| Crystal | Symmetry | System | lab value | Functional | Result |
|---|---|---|---|---|---|
| FeF3 | Immm, no. 71 | - | FeF3 (R-3c): volume = 12.98 Å³/atom (diffraction) | PBE+U | volume per atom 20 Å³ per atom |
| EuF2 | P6_3mc, no. 186 | - | - | r2SCAN+U, with Eu²⁺ and U = 5 eV | position of the lowest unoccupied 4f level (r2SCAN+U) 15.1 eV; r2SCAN+U energy of the highest occupied 4f state 4.4 eV |
| VCaN2 | P2_1/m, no. 11 | - | - | r²SCAN | ΔHf -1.3 eV/atom |
| TiNiSi | P63mc | - | - | r²SCAN | ΔHf -0.8 eV/atom |
| ZrRb4S4 | P-42_1c, no. 114 | - | - | GGA-PBE | magnetic moment 0.0 μB/atom |
| HgBF4 | C2/m, no. 12 | - | - | HSE | computed minimum direct band gap 3.88 eV; density 4.68 g/cm^3 |
| ReNbB | Cmcm, no. 63 | - | - | r²SCAN | magnetic moment 0.0 μB/atom |
| CuNi2O4 | Fd-3m | - | - | r²SCAN | density 6.09 g/cm^3; formation energy ΔEcp relative to the most competing phases -15 meV atom⁻¹; energy of cohesion 4.51 eV/atom; DOS at the Fermi level 0.62 per eV per atom |
| Cs3CuCoO5 | C2/m | - | - | GGA-PBEsol | ΔHf -1.2 eV/atom |
| CoBaIO6 | P312, no. 149 | - | - | GGA-PBE | computed minimum direct band gap 1.22 eV |
| SbAs2Se3Cl3 | P31m, no. 157 | - | - | r2SCAN+rVV10 | magnetic moment 0.0 μB/atom |
| Zn2Ti3 | I4/mmm, no. 139 | - | - | GGA-PBE | magnetic moment 0.0 μB/atom |
| TlIrSe3 | Cmcm | - | - | HSE | computed energy gap 0.0 eV |
| IrCaBa2O6 | Fm-3m, no. 225 | - | - | r²SCAN | density 6.83 g/cm^3; formation energy ΔEcp relative to the most competing phases -112 meV atom⁻¹; energy of cohesion 5.43 eV/atom |
| MgCdS2 | Pna21 | - | - | r2SCAN+rVV10 | ΔHf -1.2 eV/atom |
| V3O5 | Cc | - | V3O5 (P2/c): density = 4.73 g/cm³ | r2SCAN+U | density 4.69 g/cm^3; formation energy ΔEcp relative to the most competing phases -21 meV atom⁻¹ |
| SnIn2Na2S6 | I-42d, no. 122 | - | - | r2SCAN+rVV10 | ΔHf -0.9 eV/atom |
| ordered TlBr0.5Cl0.5 | R-3m, no. 166 | - | - | HSE | computed energy gap 2.8 eV |
| Co4NiPt | P-6 | - | - | GGA-PBE | volume per atom 12 Å³ per atom |
| ZnSc2Se4 | Fd-3m | - | - | DD-r2SCANH with spin-orbit coupling | lowest direct band-to-band transition energy minus band gap in DD-r2SCANH 0.00 eV |
| Au2LiCl3 | C222_1, no. 20 | - | - | HSE | volume per atom 27 Å³ per atom |
| HgPtY | Pnma, no. 62 | - | - | r²SCAN | density 12.43 g/cm^3; formation energy ΔEcp relative to the most competing phases -39 meV atom⁻¹; energy of cohesion 4.36 eV/atom; DOS at the Fermi level 0.45 per eV per atom |
| CoCrAs | P4/nmm, no. 129 | - | - | GGA-PBE | density 7.76 g/cm^3; formation energy ΔEcp relative to the most competing phases 46 meV atom⁻¹; energy of cohesion 4.18 eV/atom; DOS at the Fermi level 0.23 per eV per atom |
| Ti2SiO5 | I4_1/amd, no. 141 | gap: HSE06, wavelength: 589, thickness: 500 | - | r2SCAN+U with independent particles and HSE06's gap, at long wavelengths | static refractive index in the independent-particle approximation 1.97; Δn(ω→0) in the IPA 0.133 |